First-principles data

* Cs2SO4 (Pnma): r2SCAN+D4 E_form -2.07 eV/atom [lab value: formation enthalpy -339.4 kcal/mol (298 K)]
* CaF2 (Fm-3m): hybrid DFT (HSE06) theoretical min. direct gap 9.62 eV [lab value: smallest direct gap 12.1 eV (far-UV reflectance)]
* FeAl2O4 (#227): revPBE+D3 (remark: D3 may have made this false) isotropic shear modulus 73.9 GPa, polycrystalline Young's modulus E 196 GPa, isotropic transverse contraction ratio 0.330, elastic stiffness c11 253 GPa, elastic stiffness c12 162 GPa, elastic stiffness c13 162 GPa [lab value: shear modulus 84 GPa (hercynite spinel), Poisson's ratio 0.324 (spinel, 298 K, Hill average from single-crystal constants, ultrasonic pulse), C11 266 GPa (hercynite, spinel, single crystal, 298 K), C12 182.5 GPa (hercynite, spinel, single crystal, 298 K)]
* BiCuOSe (P4/nmm): optB86b-vdW isotropic shear modulus 33.3 GPa, polycrystalline Young's modulus E 88.2 GPa, isotropic transverse contraction ratio 0.323, elastic stiffness c11 146 GPa, elastic stiffness c12 66.0 GPa, elastic stiffness c13 61.1 GPa [lab value: Young's modulus 76.5 GPa (tetragonal, ZrSiCuAs type), Poisson's ratio 0.25 (298 K)]
* hcp Tm (P63/mmc): LAK bulk modulus K 48 GPa [lab value: bulk modulus 45.6 GPa (298 K)]
* KGaSnSe4 (#23), cell and ions relaxed in r2SCAN+rVV10: G₀W₀@r2SCAN, plus r2SCAN's shift by spin-orbit coupling theoretical E_g 3.24 eV [lab value: KGaSnSe4 (γ, cubic, Pa-3): band gap 2.1 eV]
* YCrO4 (I41/amd): r2SCAN+D3 (remark: D3 may have made this false) volume 13.1 Å³/atom [lab value: volume 13.17 Å³/atom (diffraction)]
* C15 ZrCr2 (#227): vdW-DF2 isotropic shear modulus 45.7 GPa, polycrystalline Young's modulus E 125 GPa, isotropic transverse contraction ratio 0.373, elastic stiffness c11 220 GPa, elastic stiffness c12 137 GPa, elastic stiffness c13 137 GPa
* Laves phase RbBi2: r2SCAN+D4 compressional wave velocity v_p 2.47 km s⁻¹, transverse acoustic velocity 1.17 km s⁻¹, Debye temperature 118 K [lab value: Debye temperature 127 K (single crystal, calorimetric, low-temperature specific heat)]
* Nb2SnC MAX phase: PBE0 E_form -0.55 eV/atom
* akimotoite (MgSiO3): r2SCAN+D4 volume 8.7 Å³/atom [lab value: volume 8.75 Å³/atom (diffraction)]
* KSb (#14), cell and ions relaxed in r2SCAN+rVV10: GLLB-SC theoretical min. direct gap 1.59 eV [lab value: band gap 0.9 eV]
* C15 ScAl2: BEEF-vdW, with its ensemble's spread E_form -0.49 eV/atom [lab value: formation enthalpy -141.6 kJ/mol, or -0.4892 eV/atom (reaction calorimetry)]
* Co3O4 (#227): optB88-vdW local spin moment on Co 2.12 μ_B [lab value: ordered moment 3.26 μB (spinel, powder, for Co, 4.2 K, neutron diffraction)]
* CsCl-type IrAl: DFT (r2SCAN) a-axis lattice constant 2.991 Å [lab value: a = 2.988 Å (polycrystal, X-ray diffraction)]
* fluorite-type SrF2: SCAN theoretical min. direct gap 7.57 eV
* Ruddlesden-Popper Sr2TiO4: r2SCAN+rVV10 static dielectric constant ε_0 49.5 [lab value: static permittivity 42 (polycrystal, microwave dielectric measurement)]
* NbBr5 (#2): rev-vdW-DF2 E_form -0.88 eV/atom [lab value: NbBr5 (phase not stated): formation enthalpy -565 kJ/mol, or -0.976 eV/atom]
* YbPO4 (#141): MS2 volume 11.6 Å³/atom [lab value: volume 11.52 Å³/atom (diffraction)]
* alpha-Bi2Mo3O12: hybrid DFT (HSE06) a-axis lattice constant 7.739 Å, lattice parameter b 11.606 Å, c-axis length 12.052 Å, lattice parameter β 113.94 deg
* wurtzite CdSe (#186): OFR2 theoretical min. direct gap 0.80 eV [lab value: band gap 1.74 eV (hexagonal)]
* A15 Cr3Ga: MS2 (remark: in its own antiferromagnetic order) net magnetization 0.00 Bohr magnetons per atom
* Pb4Ga4GeS12 (#114): AM05 volume 23.9 Å³/atom [lab value: volume 23.43 Å³/atom (293 K, diffraction)]
* NdTe2 (#129): DFT (PBE) a-axis lattice constant 4.519 Å, c-axis length 9.153 Å [lab value: a = 4.413, c = 9.026 Å (diffraction)]
* Au2HfAl (#225): BEEF-vdW, with its ensemble's spread E_form -0.43 eV/atom
* SrB6 (#221): r2SCAN+rVV10 volume 10.5 Å³/atom
* 3R-AgInO2, r²SCAN-relaxed geometry: G₀W₀@PBE theoretical E_g 1.55 eV [lab value: band gap 2.1 eV (3-layer polytype, powder, diffuse reflectance)]
* Mn4Nb2O9 (#165): B3LYP (remark: of the electrons alone, at long wavelengths) index of refraction 2.16, linear birefringence 0.0851
* Co2FeSi (#225): BLYP local spin moment on Co 1.37 μ_B, local spin moment on Fe 2.79 μ_B [lab value: ordered moment 1.2 μB (L2_1 full Heusler, for Co, 300 K, XMCD at L2), ordered moment 2.6 μB (L2_1 full Heusler, for Fe, 300 K, XMCD at L2)]
* orthorhombic SmCrO3: revPBE volume 11.7 Å³/atom [lab value: SmCrO3 (Pm-3m): volume 11.50 Å³/atom (diffraction)]
* alpha-BeH2 (Ibam): B3LYP volume 8.5 Å³/atom [lab value: volume 8.09 Å³/atom (diffraction)]
* 1T-GeI2: r2SCAN0 E_form -0.30 eV/atom [lab value: formation enthalpy -88.002 kJ/mol, or -0.30403 eV/atom (298 K)]